Computed values

| compound | symmetry | system | functional | remark | formation energy per atom [eV atom⁻¹] | expt. |
|---|---|---|---|---|---|---|
| Mg4In4Ga | Cm | - | GGA-PBEsol | - | -0.08 | - |
| Y3PtIn5 | P-62m | - | GGA-PBEsol | - | -0.71 | - |
| Sr4Li4CuAg3O8 | Pm | - | HSE | - | -1.65 | - |
| Zr3O | R-3c | - | optPBE-vdW | doubtful: it includes the strain energy of another functional's geometry | -1.49 | - |
| ScO | R-3m | - | r2SCAN+D3(BJ)-ATM | - | -3.16 | - |
| Fe6Ga2B | P-62m | - | PET-OMat-S (machine-learned potential) | - | -0.17 | - |
| CrPt7 | Fm-3m | - | mBEEF | doubtful: it includes the strain energy of another functional's geometry | -0.18 | - |
| ScSi | Pnma | - | r²SCAN | - | -0.87 | - |
| BaLu2O4 | Fd-3m | - | r²SCAN | - | -3.54 | - |
| RbLiGeF6 | P312 | - | HSE | - | -2.87 | - |
| CsMgKTe2 | C2/m | - | GGA-PBEsol | - | -0.98 | - |
| RhSbS3 | P2_1/m | free-standing 2D crystal, layer number N = 1 | r2SCAN+D3(BJ) | - | -0.43 | - |
| X2 phase Y2SiO5 | - | - | GGA-PBEsol | - | -3.49 | formation enthalpy = -2868 kJ/mol (high-temperature drop solution calorimetry) |
| Cu3ScIn2O6 | C2/m | - | HSE | - | -1.64 | - |
| Mg3PtGa3Ge2 | P-62m | - | GGA-PBEsol | - | -0.39 | - |
| wolframite InTaO4 | - | - | GGA-PBEsol | - | -2.44 | - |
| HgMg3Te4 | Pmm2 | - | GGA-PBEsol | - | -0.65 | - |
| Pb3ZnSTe3 | Amm2 | - | PET-OMAD-S (machine-learned potential) | - | -0.35 | - |
| CaSiN2 | I-42d | - | r²SCAN | - | -1.43 | - |
| Co2CrS4 | P-42m | - | HSE | doubtful: it includes the strain energy of another functional's geometry | -0.45 | - |
| FeRu5Sn6 | C2/m | - | PET-OMat-S (machine-learned potential) | - | -0.05 | - |
| BaPdZnAl | R3m | - | HSE | doubtful: it includes the strain energy of another functional's geometry | -0.55 | - |
| In4Sn3O12 | P1 | - | WC | doubtful: it includes the strain energy of another functional's geometry | -1.63 | - |
| CsRbPtC2 | P3m1 | - | MS2 | doubtful: it includes the strain energy of another functional's geometry | 0.01 | - |
| Sc3Fe2RuSi3 | Amm2 | - | GGA-PBEsol | - | -0.78 | - |
| Y3PS2 | P-3m1 | - | r²SCAN | - | -2.20 | - |
| η-Ti3N2 | - | - | rMS-RPBEl | doubtful: it includes the strain energy of another functional's geometry | -1.40 | - |
| Mg8Sn2Se5STe4 | Pm | - | GGA-PBEsol | - | -0.92 | - |
| MnGa | R-3m | - | GGA-PBEsol | - | -0.12 | - |
| Mg4Zn3CdTe8 | C2 | - | PET-OMat-S+D3(BJ) (machine-learned potential) | - | -0.58 | - |
| Zr2NiAsP | P6_3/mmc | - | r²SCAN | - | -1.31 | - |
| Ta2NbWC3 | R3m | - | GGA-PBEsol | - | -0.48 | - |